Calculated properties

formula, space group, theory, volume per atom [Å^3/atom], experiment
TiTc2Ga, #225, DFT (LDA), 13.8, -
ZnSc2O4, #160, DFT-r2SCAN, 12.3, -
BaY2ZnO5, #62, DFT-r2SCAN, 13.8, volume = 13.81 Å³/atom (diffraction)
NaZn4P3, P4/mmm, r2SCAN+rVV10, 18.7, -
Na3BaCaN, P3m1, DFT-r2SCAN, 33.3, -
hexagonal K3Sb, -, optB86b-vdW, 41.8, volume = 42.02 Å³/atom (diffraction)
CsKAu2, P-6m2, r2SCAN+rVV10, 36.3, -
Hf2NS, #194, DFT-PBEsol, 14.0, -